HfPdSn (space group Cmcm) by r2SCAN → volume 19 Å³ per atom [expt.: HfPdSn (F-43m): volume 20.83 Å³/atom (diffraction)]
YSc2InN4 (space group Pmm2, orthorhombic), +2% biaxial strain in the (010) plane by r2SCAN → lattice constant a 3.357 Å, lattice constant b 4.599 Å, lattice constant c 6.702 Å, density 5.611 g/cm³, mean distance to the nearest neighbour 2.296 Å, shortest distance from Sc to its first shell of neighbours 2.282 Å
Sc4GeO8 (space group C2/m, monoclinic) by r2SCANh → calculated band gap 4.9 eV
MoNi2Al (space group P4/mmm, tetragonal) by PBEsol → bulk modulus 213 GPa
CsCl-type potassium hydride, -1.2% biaxial strain in the (001) plane by HSE06 → volume 19 Å³ per atom [expt.: unstrained KH (Fm-3m): volume 23.15 Å³/atom (diffraction)]
calcium stannate (CaSnO3) (space group R-3, rhombohedral), +2% biaxial strain in the (0001) plane by r2SCAN → strain normal to the (0001) plane -1.695 %
BaPtZnIn (space group R3m, rhombohedral), +1.5% uniaxial strain along [0001], other dimensions held by HSE06 → density of states within about 0.2 eV of the Fermi level 0.444 states/eV per atom, mean Fermi velocity 5.336 10⁵ m/s
KI2 (space group P-1, triclinic) by PBEsol → density 3.518 g/cm³, mean distance to the nearest neighbour 3.198 Å, mean distance from I to its nearest neighbour 3.049 Å
Sc4PdNi2Cu (space group R-3m, rhombohedral) by r2SCAN+rVV10 → volume 16 Å³ per atom
strontium hafnate (SrHfO3) (space group Cmcm, orthorhombic), +1.5% biaxial strain in the (010) plane by PBEsol → volume 14 Å³ per atom
zirconium germanate (ZrGeO4) (space group I4_1/amd, tetragonal) by LAK → hole mass (harmonic mean over directions) 2.624 m_e
Be2CdZn2Te5 (space group R3m, rhombohedral) by SevenNet-l3i5 (machine-learned potential) → elastic constant C44 16.45 GPa, Poisson's ratio (Hill average) 0.313, longitudinal speed of sound in a polycrystal 3.620 km/s, transverse speed of sound in a polycrystal 1.888 km/s, elastic Debye temperature 206.6 K
Ga5PAs4 (space group I-4m2, tetragonal), +1.6% biaxial strain in the (001) plane by GFN1-xTB (tight binding) → lowest optical phonon at the zone centre (negative if imaginary) 52.52 cm⁻¹
ScZrZnCd (space group I4/mmm, tetragonal), on the lattice of YZrZnCd by PBEsol (remark: without LO-TO splitting) → top optical phonon 208 cm⁻¹
V4MgC2Sb (space group P-6m2, hexagonal) by PBEsol → resistivity at 300 K 78 μΩ cm
rutile germanium dioxide, +1% biaxial strain in the (110) plane by PBEsol+SOC → calculated band gap 1.4 eV [expt.: unstrained GeO2 (rutile, P42/mnm): optical gap 5.35 eV (direct-allowed transition)]
NaCd2InSe3S (space group Cm, monoclinic) by r2SCAN → mean electron mass 0.17 electron masses
MoPd3 (space group Pmmn) by SevenNet-0 (machine-learned potential) → energy of formation -0.1 eV per atom
Sn2SSeTe2 (space group P3m1, trigonal) by HSE06+D3(BJ) → lowest optical phonon at the zone centre (negative if imaginary) 30.65 cm⁻¹
Ti3CuN2 (space group P6_3/mmc, hexagonal), on the lattice of Ti3ZnN2 by HSE06 → calculated band gap 0.0 eV
Ga3AlSb3N (space group Pmm2) by HSE06 → energy of formation -0.1 eV per atom
Sc2AlN3 (space group I4/mmm, tetragonal), at 1.5 GPa by optB88-vdW → calculated smallest direct gap 0.413 eV
MgCd3S4 (space group P-43m, cubic) by r2SCAN → lattice constant a 5.822 Å, density 4.121 g/cm³, mean distance to the nearest neighbour 2.489 Å
MgNiP (space group P-6m2) by SevenNet-l3i5 (machine-learned potential) → volume 15 Å³ per atom